Computed values

| Formula | Space group | System | Theory | Remark | Result | experimental value |
|---|---|---|---|---|---|---|
| MgSc2Fe | P4/mmm | -1% biaxial strain in the (001) plane | DFT-LDA | - | density of states N(E) averaged over approximately EF ± 0.2 eV 0.507 states/eV per atom; energy relative to the unstrained structure 1.372 meV/atom; mean in-plane normal stress in the tension-positive convention -1.131 GPa | - |
| C3I3N3 | No. 167 | at 3 GPa | HSE06+D3 | doubtful | harmonic mean of the directional hole effective masses 2.115 m₀ | - |
| RuPN | No. 31 | Pm order | PBEsol+DMFT | - | largest paramagnetic-state d-shell local moment at long times 0.000 μB; maximum equal-time d-shell moment 1.449 μB; quasiparticle mass renormalisation 1.083 | - |
| Sn2BiNaO6 | No. 12 | - | mBJ | - | computed energy gap 3.3 eV | - |
| C22H12S2 | P21 | - | rVV10 | - | computed smallest valence-to-conduction band gap at the same k-point 1.538 eV | - |
| La2Sc6SbAs7 | Imm2 | - | DFT (PBEsol) | - | ΔHf -1.3 eV atom⁻¹ | - |
| Fe3CoN4 | No. 42 | - | MACE-MPA-0 (machine-learned potential) | - | volume per atom 10 Å³ per atom | - |
| Ta2Ag2MgBaO8 | No. 147 | - | N12 | - | lowest optical phonon frequency at Γ (imaginary shown as negative) -43.31 cm-1 | - |
| Ti2Cu3 | P4/nmm | +2.4% biaxial strain in the (001) plane | DFT (PBEsol) | - | net magnetic moment μ 0.1 Bohr magnetons per atom | - |
| AlAuF5 | No. 85 | - | PET-MAD-S 1.6 (machine-learned potential) | doubtful: it includes the strain energy of another functional's geometry | ΔHf -2.4 eV atom⁻¹ | - |
| perovskite rubidium calcium hydride | - | - | AK13 | - | harmonic mean of the directional hole effective masses 2.284 m₀ | - |
| PbSnZnSe3 | I4mm | at 2 GPa | r2SCAN meta-GGA | - | lattice parameter a 4.184 angstrom; length of lattice vector c 17.19 angstrom; volumetric mass density 6.934 g/cm3; average distance from each atom to its closest neighbor 2.597 angstrom; minimum distance from Zn to its nearest neighbors 2.442 angstrom; longest Zn–X distance (X = first-shell neighbor) 2.483 angstrom | - |
| CsCl-type neptunium monoselenide | - | - | HSE06 hybrid DFT | - | volume per atom 23 Å³ per atom | - |
| HfSrP2O8 | No. 164 | - | WC | doubtful: it includes the strain energy of another functional's geometry | ΔHf -2.8 eV atom⁻¹ | - |
| PbGe2Si5 | No. 25 | at 6 GPa | DFT (PBEsol) | - | spectral reflectance at 589 nm 46.34 %; optical constant n at 589 nm 5.088; optical constant n at 193 nm 0.783; imaginary part of the refractive index at 193 nm 2.654 | - |
| SnSbF5 | No. 1 | on the lattice of GeSbF5 | OFR2 | - | computed smallest valence-to-conduction band gap at the same k-point 4.035 eV | - |
| Mn2LuGe2 | No. 139 | - | SCAN+rVV10 | doubtful: it includes the strain energy of another functional's geometry | ΔHf -0.5 eV atom⁻¹ | - |
| AlZn4Au5 | No. 123 | - | optB88-vdW | doubtful: it includes the strain energy of another functional's geometry | ΔHf -0.2 eV atom⁻¹ | - |
| CoTaSi | No. 63 | - | r2SCAN meta-GGA | - | ΔHf -0.6 eV atom⁻¹ | - |
| ordered Zr0.5Ti0.5FeIrAl | No. 115 | - | DFT (PBEsol) | - | volume per atom 14 Å³ per atom | - |
| Mo3Ti4 | No. 12 | - | SevenNet-l3i5 (machine-learned potential) | without LO-TO splitting | highest phonon wavenumber at q = 0 (without LO–TO splitting) 242 cm-1 | - |
| aluminum telluride | No. 109 | - | DFT (PBEsol) | - | volume per atom 34 Å³ per atom | - |
| MgCd2WN4 | I-42m | - | PET-MAD-S 1.6 (machine-learned potential) | - | elastic tensor component C44 59.00 GPa; Voigt-Reuss-Hill Poisson ratio ν_VRH 0.325; polycrystalline longitudinal elastic wave velocity vl 5.124 km s⁻¹; transverse elastic wave velocity in the polycrystal 2.608 km s⁻¹; ΘD (elastic) 356.8 K | - |
| VRh3 | Pm-3m | -1.6% biaxial strain in the (001) plane | MS-PBEl | - | volume per atom 13 Å³ per atom | unstrained VRh3 (Pm-3m): volume = 13.55 Å³/atom (diffraction) |
| Al3Sc2P3S3 | No. 25 | - | N12-SX | - | computed energy gap 2.8 eV | - |
| Al3Cu2Au | No. 123 | - | r2SCAN meta-GGA | - | volume per atom 14 Å³ per atom | - |
| Fe2HfO | No. 65 | spins 120° spiral | DFT (PBEsol) | - | net magnetic moment μ 0.0 Bohr magnetons per atom | - |
| COSe | No. 160 | on the lattice of COS | r2SCAN+D3(BJ) | - | elastic tensor component C33 58.84 GPa; elastic tensor component C44 4.11 GPa; Voigt-Reuss-Hill Poisson ratio ν_VRH 0.278 | - |
| C7H6N4S | No. 2 | at 1 GPa | rVV10 | - | lowest optical phonon frequency at Γ (imaginary shown as negative) 60.07 cm-1 | - |
| C4Br4S3 | No. 2 | at 2 GPa | HSE06+D3 | - | lattice parameter a 7.523 angstrom; b-axis length 7.973 angstrom; length of lattice vector c 8.714 angstrom; volumetric mass density 3.337 g/cm3; average distance from each atom to its closest neighbor 1.703 angstrom; minimum distance from S to its nearest neighbors 1.704 angstrom | - |
| TaAg3SSe3 | No. 160 | +1% biaxial strain in the (11-20) plane | PET-OMat-S (machine-learned potential) | - | energy relative to the unstrained structure 0.704 meV/atom; mean in-plane normal stress in the tension-positive convention 0.366 GPa | - |
| Ga8Ni3CoCa4 | No. 8 | - | r2SCAN meta-GGA | - | ΔHf -0.5 eV atom⁻¹ | - |